Q: What does rSCAN give for body-centered cubic W (ε = -2.25% along [111], all other strain components zero)?
A: The theoretical electronic band gap is 0.00 eV.
Experimentally, unstrained W (Im-3m) has a band gap of 0 eV (a metal, no gap).

Q: What does HSE06 give for Lu5Se4P in I4/mmm?
A: The V/N is 22.1 Å^3/atom.

Q: What does r²SCAN give for hexagonal Co7Ni in P-6m2?
A: The volumetric mass density is 9.216 g/cm^3, the ⟨dNN⟩ is 2.458 Å, the lattice parameter a is 4.950 Å, the unit cell dimension c is 4.002 Å and the average Ni-site bond length (12 nearest neighbors) is 2.467 Å.

Task: estimate the MACE-MPA-0+D3(BJ) (machine-learned potential) result for rhombohedral H6SeSBr2 in R3m ((0001)-plane biaxial strain: +0.5%).
Answer: strain energy 0.060 meV atom⁻¹ and direction-averaged in-plane stress σip (positive for tension) 0.108 GPa

Q: What does PBEsol give for orthorhombic Ru2Co3Ag3 in Pmm2?
A: The V/N is 13.8 Å^3/atom.

Q: What does MACE-MPA-0 (machine-learned potential) give for orthorhombic Sr3CoN3 in Cmcm?
A: The Hill-averaged shear modulus GH is 31.47 GPa, the Hill Young's modulus EH is 80.45 GPa, the Poisson's ratio (Voigt–Reuss–Hill average) is 0.278, the vL (polycrystal) is 4.601 km s⁻¹, the shear sound speed (polycrystalline) is 2.550 km s⁻¹ and the θD from the mean sound velocity is 323.7 K.

Task: estimate the rMS-RPBEl result for rhombohedral Zr4TiN5 in R-3m.
Answer: ΔHf -1.61 eV/atom

Task: estimate the r²SCAN result for LaAlSe3 in Pm-3m.
Answer: density of electronic states g(E) within roughly 0.2 eV on either side of the Fermi level 0.151 states/eV per atom

Q: What does MACE-MPA-0 (machine-learned potential) give for rhombohedral CaFeSb2O6 in R3?
A: The single-crystal elastic constant C44 is 43.47 GPa, the Poisson's ratio (Voigt–Reuss–Hill average) is 0.329, the vL (polycrystal) is 4.963 km s⁻¹, the shear sound speed (polycrystalline) is 2.507 km s⁻¹ and the θD from the mean sound velocity is 349.9 K.

Q: What does PET-OMAD-S (machine-learned potential) give for Na2AlH5 in P4/mmm?
A: The minimum optical phonon frequency ω_min at the Γ point (imaginary modes negative) is -257.3 cm^-1.

Q: What does rVV10 give for monoclinic C16H6F4N2O2 in P21/c (external pressure of 2 GPa) (remark: without LO-TO splitting)?
A: The highest-frequency Γ mode without LO–TO splitting is 3314 cm^-1.

Q: What does rVV10 give for CFN in P4/nmm?
A: The V/N is 16.9 Å^3/atom.

Task: estimate the r²SCAN result for tetragonal NbRu2Al in P4/mmm.
Answer: theoretical electronic band gap 0.00 eV

Task: estimate the PET-OMat-S (machine-learned potential) result for orthorhombic Bi2Te3 in Fdd2 ((100)-plane biaxial strain: -2%) (remark: doubtful: it relaxed to a cell whose proportions differ from the given one's by over 8%).
Answer: V/N 38.0 Å^3/atom
When unstrained Bi2Te3 (R-3m) is measured, the volume is 33.87 Å³/atom (diffraction).

Q: What does r²SCAN give for monoclinic CsCr5Se8 in C2/m (external pressure of 0.5 GPa)?
A: The net magnetic moment μ is 1.07 μ_B/atom.

Q: What does optB88-vdW give for CO2 in P42/mnm?
A: The theoretical electronic band gap is 6.44 eV.